First-principles data

We ran DFT-PBEsol on orthorhombic Ti2N2O in Cmc2_1, #36 and found that its bulk elastic modulus is 102 GPa.

When tetragonal Ga4Al4PNSb6 in I-42m, #121 is calculated with PET-OMAD-S (machine-learned potential), the bulk elastic modulus is 58 GPa.

We ran DFT-PBEsol on tetragonal ordered Cd0.8Zn0.2Se in I-4m2, #119 and found that its bulk elastic modulus is 54 GPa.

We ran DFT-r2SCAN on PtAs2 in Pa-3 and found that its bulk elastic modulus is 152 GPa. Experimentally, it has a bulk modulus of 220 GPa (high-pressure equation of state).

When hexagonal WO3 in P6/mmm, #191 is calculated with PET-MAD-S 1.6 (machine-learned potential), the bulk elastic modulus is 170 GPa. As measured, WO3 (P21/c) has a bulk modulus of 27 GPa.

When trigonal In2AlPAs2 in P3m1, #156 is calculated with DFT-PBE, the bulk elastic modulus is 59 GPa.

When Ta2CSe in P-6m2 is calculated with SevenNet-0 (machine-learned potential), the bulk elastic modulus is 248 GPa.

We ran DFT-PBE on Hf6C5 in C2/m and found that its bulk elastic modulus is 203 GPa.

We ran PET-OMAD-S (machine-learned potential) on cubic Pt in Fm-3m, #225 and found that its bulk elastic modulus is 264 GPa. As measured, Pt (Fm-3m) has a bulk modulus of 278 GPa (compressibility).

When trigonal Mg3Cd3TeS5 in P31m, #157 is calculated with PET-MAD-S 1.6+D3(BJ) (machine-learned potential), the bulk elastic modulus is 56 GPa.

When monoclinic ordered Sc0.6In0.4N in C2/m, #12 is calculated with PET-MAD-S 1.6 (machine-learned potential), the bulk elastic modulus is 198 GPa.

We ran PET-OMAD-S+D3(BJ) (machine-learned potential) on hexagonal Ca3Ag3SbPAs in P-6, #174 and found that its bulk elastic modulus is 74 GPa.